With LDA, we obtain for Sc2Rh3In2 in R-3m (remark: doubtful: it includes the strain energy of another functional's geometry) a formation energy of -0.75 eV/atom.
With r2SCAN+rVV10, we obtain for SnGeSb2Te5 in R3m an elastic constant C44 of 14.37 GPa and a Poisson's ratio (Hill average) of 0.288.
With r2SCAN+SOC, we obtain for Sc₂SbBi in P6₃/mmc (at 1 GPa) a density of states within about 0.2 eV of the Fermi level of 0.207 states/eV per atom.
Calculations on Mo₄ZrTa in F4̄3m (on the lattice of HfZrMo4) with r2SCAN yield a density of states within about 0.2 eV of the Fermi level of 0.568 states/eV per atom.
With MS-B86bl, we obtain for Co₂WTi₃ in P4/mmm a density of states within about 0.4 eV of the Fermi level of 0.908 states/eV per atom.
With PBEsol, we obtain for Rb2CAs2 in C2/m a mean electronic relative permittivity of 4.364 and a long-wavelength refractive index (mean over directions) of 2.089.
Calculations on ordered SrZn₁.₅Hg₀.₅Al₂ in Amm2 with PBEsol yield a density of states within about 0.4 eV of the Fermi level of 0.369 states/eV per atom, a shear modulus (Hill average) of 41.48 GPa, a Young's modulus (Hill average) of 101.9 GPa, a highest zone-centre vibration of the computed cell of 266.8 cm⁻¹, an energy of mixing from SrZn2Al2 and SrHg2Al2 in the I4/mmm structure of -4.563 meV/atom and a Poisson's ratio (Hill average) of 0.228.
With PBEsol, we obtain for Au₃YP in P4mm a volume of 18.9 Å³/atom.
In experiments on BiIrSe (P213), a = 6.29 Å (pyrite type, 298 K, ordered) and the density is 12.82 g/cm³ (pyrite type, 298 K, ordered, X-ray density). With HSE06, we obtain for ullmannite-type BiIrSe a lattice constant a of 6.303 Å, a density of 12.73 g/cm³, a mean distance to the nearest neighbour of 2.593 Å and a mean distance from Se to its 4 nearest neighbours of 2.591 Å.
With PBEsol, we obtain for TiZnCuAgSe₄ in I4̄ a lowest optical phonon at the zone centre (negative if imaginary) of 39.13 cm⁻¹.
With r2SCAN, we obtain for V2Al in Cmcm (+1% biaxial strain in the (010) plane) a volume of 13.9 Å³/atom.
Measurements on ScVO4 (I41/a) find a highest zone-centre phonon of 826.1 cm⁻¹ (powder, Raman). With vdW-DF3-opt1, we obtain for scheelite-type ScVO4 in I41/a (remark: without LO-TO splitting) a highest zone-center phonon frequency of 822 cm-1.
Calculations on LiScSSe in P3m1 with mBEEF yield a volume of 20.9 Å³/atom.
With PBEsol, we obtain for Cu₂Ba₂STe₂ in C2/m (remark: doubtful) a mean electron effective mass of 0.49 m_e.
Calculations on Ga₂Ag₃Ca in Cmmm (-1% biaxial strain in the (001) plane) with HISS yield a volume of 19.6 Å³/atom.
With WC, we obtain for PdRh₂Ti₃ in P4/mmm a density of states within about 0.2 eV of the Fermi level of 1.310 states/eV per atom and a largest spin moment on one atom of 0.001 μB.
Calculations on NiLi3 in P4/mmm with PBEsol yield a volume of 14.2 Å³/atom.
With PBEsol+SOC, we obtain for Ga₄Co₃Mn in P4/mmm (+3% uniaxial strain along [001], other dimensions held) a density of states within about 0.2 eV of the Fermi level of 0.570 states/eV per atom, a largest spin moment on one atom of 2.779 μB and a largest orbital moment on one atom, in size of 0.025 μB.
With HSE06, we obtain for ordered Sn₀.₁Si₀.₃Ge₀.₆ in Cm (at 8 GPa) a lowest optical phonon at the zone centre (negative if imaginary) of 64.55 cm⁻¹.
With rVV10, we obtain for Pt2Si2S3O3 in Cm a hole mass (harmonic mean over directions) of 1.004 m_e, a shear modulus (Hill average) of 14.12 GPa, a Young's modulus (Hill average) of 37.54 GPa, a highest zone-centre vibration of the computed cell of 888.6 cm⁻¹ and a Poisson's ratio (Hill average) of 0.329.
Calculations on Nb4Pt in C2/m with PBEsol yield a lowest optical phonon at the zone centre (negative if imaginary) of 75.15 cm⁻¹.
Calculations on Sn₂Ru₂LaCa in P4mm (+4.5% biaxial strain in the (001) plane, other dimensions held) with HSE06 yield a calculated band gap of 0.00 eV.
With PBEsol, we obtain for VBi₂SbO₈ in I4̄ a volume of 13.1 Å³/atom.
With r2SCAN, we obtain for BiHg₂Ba₄AsSb₂ in Pm (remark: without LO-TO splitting) a highest zone-center phonon frequency of 157 cm-1.
With r2SCAN, we obtain for Sr2RuAgN in P4/mmm a volume of 22.3 Å³/atom.
With MS0, we obtain for Ga2BP3 in Cmc21 (-1.5% uniaxial strain along [010]) a volume of 16.7 Å³/atom.
Calculations on Hf₂ZrS₂Se₄ in P3m1 with M06-SX yield a calculated band gap of 1.33 eV.
With MACE-MPA-0 (machine-learned potential), we obtain for Nb3TiC4 in Cmmm a volume of 11.1 Å³/atom.
Calculations on TaRhAgCu in F-43m with WC yield a formation energy of 0.09 eV/atom.
Calculations on TaLuN₂O in Ima2 with WC yield a mean electron effective mass of 0.49 m_e.
With BLYP, we obtain for AlIrHfCa in F4̄3m a calculated band gap of 1.04 eV.
With PBEsol, we obtain for ZnNiRhHf in I4̄m2 a bulk modulus of 186 GPa.